compound, space group, system, functional, remark, formation energy [eV atom⁻¹], measured
Zr3TaSe8, R-3m, -, r²SCAN+rVV10, -, -1.4, -
Ti5Mo4Al, P4/mmm, -, DFT (r2SCAN), -, -0.1, -
TiSe3, Cmcm, -, HSE06+D3(BJ), doubtful: it includes the strain energy of another functional's geometry, -1.0, -
NbV5C3, P31m, -, DFT (r2SCAN), -, -0.6, -
LaScPtFeZn4, Amm2, -, DFT (PBEsol), -, -0.3, -
Hf4ZrS8Te2, P3m1, -, DFT (PBEsol), doubtful: it includes the strain energy of another functional's geometry, -1.5, -
C5H2BrI2N, P21/c, -, HSE06+D3(BJ), -, 0.1, -
MgAl2SiO6, P-3m1, -, SevenNet-l3i5 (machine-learned potential), doubtful: it includes the strain energy of another functional's geometry, -2.6, -
Hf3ZrC2S2, P-3m1, -, DFT (PBEsol), -, -1.5, -
MoRuCo, P21/m, -, RPA@r²SCAN, doubtful: it includes the strain energy of another functional's geometry, 0.1, -
monoclinic indium(II) selenide, -, -, r²SCAN+SOC, doubtful: it includes the strain energy of another functional's geometry, -0.6, "InSe (R3m): formation enthalpy -118 kJ/mol, or -0.6114 eV/atom (powder, 298 K, standard enthalpy from Barin's thermochemical tables)"
In3GaAsSb3, R3m, -, DFT (PBEsol), -, -0.1, -
HgIrLi2, I4/mmm, -, hybrid DFT (HSE06), doubtful: it includes the strain energy of another functional's geometry, -0.1, -
MoRuIrO6, P-3m1, "P-3m1 ordering, 0% unlike pairs", optPBE-vdW, doubtful: it includes the strain energy of another functional's geometry, -1.2, -
HfTaS2Te2, P3m1, -, vdW-DF, doubtful: it includes the strain energy of another functional's geometry, -1.0, -
MgZr2Mo, P4/mmm, -, PBEsol+SOC, doubtful: it includes the strain energy of another functional's geometry, 0.0, -
GaSb3P3As, Pm, -, PET-OMat-S (machine-learned potential), -, 0.0, -
MnGa2Al6, P-62m, "P-62m ordering, 67% unlike pairs", DFT (PBEsol), not the ground state; doubtful, 0.0, -
CuAgHgSiS4, I-4, -, DFT (PBEsol), -, -0.4, -
C8H18N2Te4, C2/m, -, rVV10, -, 0.0, -
ordered Ta0.8Nb0.2W, P4/mmm, -, DFT (PBEsol), -, -0.1, -
RbNa2Cu3P2, R-3m, -, PBEsol+D3(BJ), -, -0.3, -
Mg2CoO3, Immm, -, DFT (PBEsol), not the ground state, -2.1, -
YSc3Ru6Ni2, R3m, -, DFT (PBEsol), -, -0.4, -
WRh2Al, P4/mmm, -, PET-OMat-S (machine-learned potential), -, -0.6, -
Nb2AlN, P63/mmc, -, DFT (r2SCAN), -, -0.8, -
Yb3InC, Pm-3m, -, BEEF-vdW, -, 0.0, -
TaWPtS6, Cm, -, DFT (LDA), doubtful: it includes the strain energy of another functional's geometry, -0.9, -
ordered In0.5Ga0.5Se, P3m1, -, DFT (LDA), -, -0.5, -
VTe2 (vanadium(IV) telluride), P63mc, -, r²SCAN+rVV10, -, -0.4, -
FeCo7, P-6m2, -, DFT (r2SCAN), -, 0.0, -
InAlWS6, P-31c, -, DFT (PBEsol), -, -0.6, -